Crystal; Symmetry; Case; Functional; Remark; Result; measured
Ge2N2S; I4/mmm; -; SG4; without LO-TO splitting; highest optical phonon frequency at Γ 678 cm-1; -
Au₂CdSiS₄; Pmn2₁; lattice fixed to that of Au₂ZnSiS₄; r2SCAN meta-GGA; without LO-TO splitting; highest optical phonon frequency at Γ 523 cm-1; -
CuSiO₃; Pmma; +1.5% [010] uniaxial strain; rVV10; "not the ground state; without LO-TO splitting"; highest optical phonon frequency at Γ 1019 cm-1; -
LaHS₂; P2₁/m; -; BLYP; -; theoretical VBM–CBM gap 2.6 eV; -
TiIrRhCd; F4̄3m; -; DFT (PBEsol); -; formation energy from the elements -0.5 eV atom⁻¹; -
Ba₂Mg₂SeS₃; Pmm2; -; r2SCAN meta-GGA; -; total (electronic + ionic) dielectric constant 13; -
Lu₂O₃; C2/m; -; rev-vdW-DF2; -; theoretical VBM–CBM gap 3.7 eV; Lu2O3 (Ia-3): band gap = 5.79 eV (optical spectra)
AuAg₂; C2/m; -1.5% (001) biaxial strain; DFT (PBEsol); -; average volume per atom 17 Å³/atom; -
K₂SCl₄; I4/mmm; -; r2SCAN meta-GGA; without LO-TO splitting; highest optical phonon frequency at Γ 260 cm-1; -
MgHgSe₂; P3m1; -; r2SCAN meta-GGA; -; formation energy from the elements -0.9 eV atom⁻¹; -
In3AlAs2Sb2; P3m1; at 2 GPa; r2SCAN meta-GGA; -; volumetric strain -3.527 %; -
MgTi₂Ir₃; P4/mmm; -; r2SCAN meta-GGA; -; ρ_0 × λ (∥ c) 6.199 10⁻¹⁶ Ω m²; -
InGa2AlAs4; Amm2; -; DFT (PBEsol); -; average volume per atom 24 Å³/atom; -
half-Heusler TiPtGe; F-43m; -1.5% biaxial strain in the (110) plane; GW (G₀W₀@PBE); -; theoretical min. direct gap 2.160 eV; -
MgCu2GeSe4; I-42m; -; DFT (PBEsol); -; bulk modulus K 64 GPa; -
CaMg₂As₂; P3̄m1; -; DFT (PBEsol); -; average volume per atom 23 Å³/atom; volume = 23.26 Å³/atom (diffraction)